* K4Na14Ba9O18 [C2/m], (001) surface: band alignment in G0W0 (on r2SCAN's bands) IP (G0W0, most stable surface) 3.02 eV, G0W0 electron affinity -1.67 eV
* ZnY [Cmcm, orthorhombic]: DFT (r2SCAN) cell volume per atom 23.4 Å³/atom [expt.: ZnY (Pm-3m): volume 22.56 Å³/atom (diffraction)]
* NaBC [P63/mmc]: DFT (r2SCAN) formation enthalpy -0.12 eV/atom
* Re5B6 [P6_3/mmc, hexagonal]: DFT (r2SCAN) bulk modulus K 363 GPa
* Sn2ThS4 [P2/c, monoclinic]: HSE06+D3 formation enthalpy -1.20 eV/atom
* In4Pt9Sc(0001) surface [P6_3/mmc, hexagonal]: the study of adsorption in HSE06+D4 (starting from r2SCAN's structures) adsorption energy of hydrogen from HSE06 with the D4 dispersion correction -0.82 eV, adsorption energy of sulfur from HSE06 with the D4 dispersion correction -1.80 eV, E_ads(H) − E_ads(S) (HSE06+D4) 0.98 eV
* Sn3S2O24Se4 [P2_1/c, monoclinic]: r2SCAN+rVV10 vertical energy gap from the conduction band edge to the next band up 0.82 eV, minimum energy spacing between the highest and second-highest valence bands near the band edge 0.00 eV, hole effective mass in the lightest direction 13.31 m_0, energy separation between the VBM and the opposite-spin valence band edge 0.00 eV, vertical energy spacing from the valence band edge to the next band below 0.05 eV
* Re4ZrN8 [P6_3/mmc, hexagonal]: DFT (r2SCAN) calculated bandgap energy 0.00 eV
* Pt2NiHf3(311) surface [Cmcm, orthorhombic], without spin polarization: DFT (r2SCAN) γ_surf 1.79 J m-2
* InAu5Mn(001) surface [Cm, monoclinic]: DFT (r2SCAN) γ_surf 0.90 J m-2
* Ac2O3 [P-3m1], no spin: DFT (r2SCAN) cell volume per atom 18.3 Å³/atom [expt.: Ac2O3 (P-3m1): volume 18.16 Å³/atom (diffraction)]
* Sn2Co3Zr2 [P-4m2, tetragonal], elements: metals: DFT (r2SCAN) (remark: another defect is cheaper) minimum anti-site pair energy 2.78 eV
* Ta7Sr12IO32 [P1, triclinic]: hybrid DFT (HSE06) calculated bandgap energy 5.06 eV
* Sn3Al2Cd3As8 [P-42m, tetragonal]: r2SCAN+rVV10 cell volume per atom 26.6 Å³/atom
* yttrium borate (YBO3) [R-3c, rhombohedral]: DFT (r2SCAN) cell volume per atom 11.9 Å³/atom [expt.: YBO3 (Cmcm): volume 10.89 Å³/atom (diffraction)]
* Cu2Ni3Y(30-31) surface [P6/mmm, hexagonal], without spin polarization: DFT (r2SCAN) γ_surf 1.93 J m-2